Simulation summary

According to GGA-PBEsol, SrCuTeF in P4/nmm, tetragonal (-2.4% uniaxial strain along [100]) has a volume of 19.8 Å³/atom.
At the r²SCAN+D4 level, KICl2 in C2/c, monoclinic shows a volume of 36.6 Å³/atom. Measurements on KICl2 (P21/c) find a volume of 33.47 Å³/atom (diffraction).
At the SCAN+rVV10 level, ZrTi2Pd3Si3 in P3m1, trigonal shows a volume of 17.1 Å³/atom.
According to r²SCAN, Cd3SeTe2 in Immm, orthorhombic has a volume of 26.4 Å³/atom.
According to SevenNet-0 (machine-learned potential), CaGeIn4S8 in R3m, rhombohedral has a volume of 25.0 Å³/atom.
At the HISS level, Ti2BiSbAs2 in Cm, monoclinic shows a volume of 19.3 Å³/atom.
At the MACE-MPA-0 (machine-learned potential) level, Hf2InC in R-3m, rhombohedral shows a volume of 17.8 Å³/atom.
At the MACE-MPA-0 (machine-learned potential) level, Sr2TiAlO6 in Fm-3m shows a volume of 11.8 Å³/atom.
According to HSE, B2 MnPd (remark: not the ground state) has a volume of 15.6 Å³/atom. When it is measured, the volume is 15.63 Å³/atom (diffraction).
At the HSE06+D3 level, GeCl4 in I-42m, tetragonal shows a volume of 32.7 Å³/atom. In the lab, GeCl4 (P21/c) shows a volume of 29.76 Å³/atom (193 K, diffraction).
According to HSE06+D3(BJ), Hf2SnSSe5 in P3m1, trigonal has a volume of 23.6 Å³/atom.
According to GGA-PBEsol, ZnSiSb2 in I-42d has a volume of 27.1 Å³/atom.
At the GGA-PBEsol level, CaBi2HfO6 in R3, rhombohedral (-3.6% biaxial strain in the (0001) plane) shows a volume of 14.2 Å³/atom.
According to HSE, CdGaAsS in R3m, rhombohedral has a volume of 24.1 Å³/atom.
According to rVV10, Sn2O3 in R-3 has a volume of 17.3 Å³/atom.
According to r²SCAN, CsRbK2MgAs2 in R3m, rhombohedral has a volume of 43.0 Å³/atom.
At the GGA-PBEsol level, Ba6InGaO10 in I-42m (-1.5% biaxial strain in the (001) plane) shows a volume of 16.9 Å³/atom.
At the GGA-PBEsol level, C40 VSi2 shows a volume of 12.4 Å³/atom. In experiments on it, the volume is 12.82 Å³/atom (diffraction).
According to PET-OMat-S (machine-learned potential), ScGaAlN3 in I4mm (at 2.5 GPa) has a volume of 9.9 Å³/atom.
According to GGA-PBEsol, Ta4CO in C2/m, monoclinic has a volume of 13.5 Å³/atom.
At the BLYP level, Sn4SSeTe2 in R3m, rhombohedral shows a volume of 34.2 Å³/atom.
At the HSEsol level, TiNbRu3Ga in Amm2 (+1.5% uniaxial strain along [001]) shows a volume of 14.2 Å³/atom.
At the GGA-PBEsol level, CaMg2Sb2 in P-3m1, trigonal (+3% biaxial strain in the (0001) plane) shows a volume of 29.0 Å³/atom. As measured, unstrained CaMg2Sb2 (P-3m1) has a volume of 28.51 Å³/atom (diffraction).
At the PET-OMAD-S (machine-learned potential) level, NbRhCo2 in P4/mmm, tetragonal shows a volume of 12.5 Å³/atom.